crystal; space group; method; result; experimental value
orthorhombic Al1 H4 I2 Na3; Cmcm, No. 63; PBE; "ρ_calc 2.10 g/cm³; energy above the lowest-energy combination of other phases 46 meV atom⁻¹; cohesive energy 2.39 eV atom⁻¹"; -
cubic iridium hydride Ir₃H₈; Pm-3m, No. 221; r2SCAN; net magnetic moment μ 0.00 μB per atom; -
CeScO3; Pnma; PBE; theoretical min. direct gap 0.14 eV; band gap = 2.91 eV
Sr3CdTa8O24; P2; HSE06; net magnetic moment μ 0.00 μB per atom; -
orthorhombic copper gallium sulfide CuGaS₂; Pmc2₁, No. 26; r2SCAN; net magnetic moment μ 0.00 μB per atom; -
monoclinic niobium molybdenum oxide Nb₂Mo₂O₁₁; C2/m, No. 12; HSE06; theoretical bandgap 3.20 eV; -
KHg2; P-62c; r2SCAN; mean atomic volume 31.3 Å3/atom; KHg2 (Imma): volume = 30.55 Å³/atom (diffraction)
monoclinic calcium cadmium arsenide CaCdAs₂; P2₁/m, No. 11; r2SCAN+rVV10; net magnetic moment μ 0.00 μB per atom; -